Simulation summary

At the r2SCANh level, monoclinic Ag24Sb7CS32 (space group Cm, No. 8) shows a theoretical band gap of 0.00 eV.
According to r2SCAN+rVV10, triclinic Cd7Hg8AgSe8S8 (space group P1, No. 1) has a shear modulus of 11 GPa and a Young's modulus of 32 GPa.
According to DFT (r2SCAN), Y4Se3S (space group Cmmm) has a volume of 23.3 Å³/atom.
At the hybrid DFT (HSE06) level, rhombohedral Au3PbO6 (space group R-3, No. 148) (remark: without spin-orbit coupling) shows a theoretical band gap of 0.00 eV.
According to DFT (r2SCAN), SnV2C MAX phase has a volume of 13.5 Å³/atom.
At the RPBE level, the (113) surface of CrPt2 (space group P4/mmm) (slab: large) shows an adsorption energy of O by RPBE of -0.40 eV, an adsorption energy of OH by RPBE of -0.63 eV and an adsorption energy of O less that of OH by RPBE of 0.23 eV.
According to r2SCAN+rVV10, cubic perovskite TiLaO3 has a shear modulus of 73 GPa and a Young's modulus of 196 GPa.
At the DFT (r2SCAN) level, monoclinic Ti5HfN5 (space group C2/m, No. 12) shows a volume of 10.8 Å³/atom.
At the the study of adsorption in HSE06+D4 (starting from r2SCAN's structures) level, cubic Zr4BN3 (100) (space group Pm-3m, No. 221) shows an adsorption energy of CO by HSE06+D4 of -1.54 eV.
According to the study of adsorption in HSE06 (starting from r2SCAN's structures), orthorhombic NbTe5 (010) (space group Cmcm, No. 63) has an adsorption energy of H by HSE06 of 0.78 eV.
According to r2SCAN+rVV10, monoclinic Bi3TeS6 (space group P21/m, No. 11) has a density of 6.08 g/cm³, an energy above competing phases of 24 meV/atom, a cohesive energy of 3.18 eV/atom and a states at Fermi level of 0.12 per eV per atom.
Experimentally, La2Sb (I4/mmm) has a volume of 32.32 Å³/atom (diffraction). At the DFT (r2SCAN) level, tetragonal La2Sb (space group I4/mmm, No. 139) shows a volume of 33.0 Å³/atom.
According to derived from HSE06, and from the study of self-trapping (r2SCAN, with the carrier's self-interaction removed), with any spin-orbit correction, BaTeO3 (space group P21/m) has a theoretical band gap, with any spin-orbit shift, less the depth of the self-trapped electron's level of 2.57 eV.
According to r2SCAN with independent particles and HSE06's gap, at 589 nm, tetragonal Ga2MgGeN4 (space group I-42m, No. 121) (gap: HSE06, wavelength: 589, thickness: 500) has a refractive index at 589 nm, if that lies below the direct gap of 2.25 and a birefringence at 589 nm, if that lies below the direct gap of 0.020.
According to r2SCAN+rVV10, orthorhombic Ge2Te2S (131) (space group Cmc21, No. 36) has a surface energy of 0.36 J/m2.
According to r2SCAN+U, triclinic CdNi8Co3P8O32 (space group P1, No. 1) has a density of 4.38 g/cm³ and an energy above competing phases of 7 meV/atom.